Calculated properties

## KBe4As3 [P4/mmm]
PET-OMAD-S (machine-learned potential) results
volume per atom: 16.9 Å³/atom

## Bi2TaHf3As2 [P3m1]
optB88-vdW results
volume per atom: 22.5 Å³/atom

## NbW3S4Se4 [P-6m2]
rev-vdW-DF2 results
volume per atom: 19.5 Å³/atom

## Ti2TaSiGe5 [C2]
r2SCAN results
volume per atom: 15.5 Å³/atom

## AlRhNbLi [F-43m]
MS0 results
volume per atom: 14.2 Å³/atom

## PdTaTe4 [Cm], (100) in-plane biaxial strain of +0.5%
r²SCAN+rVV10 results
volume per atom: 26.8 Å³/atom

## HfGeTe4 [Cmc21], pressurized to 1.5 GPa
rev-vdW-DF2 results
volume per atom: 28.0 Å³/atom
experimental value: HfGeTe4 (Cmc21) at ambient pressure: volume = 29.03 Å³/atom (290 K, diffraction)

## Zn5Te2SSe2 [P1], P1 order with 39% unlike pairs
HSE06 results
volume per atom: 24.6 Å³/atom

## ZnGa3 [P4/mmm], +1% uniaxial strain along [110]
MACE-MPA-0 (machine-learned potential) results
remark: doubtful: it relaxed to a cell whose proportions differ from the given one's by over 8%
volume per atom: 18.0 Å³/atom

## BiAuPbSe3 [P21/m]
PBEsol results
volume per atom: 26.7 Å³/atom

## Ti2GeN [P63/mmc]
MACE-MPA-0 (machine-learned potential) results
volume per atom: 12.8 Å³/atom

## Mo3WS6Se2 [Imm2]
r²SCAN+D3(BJ) results
volume per atom: 18.6 Å³/atom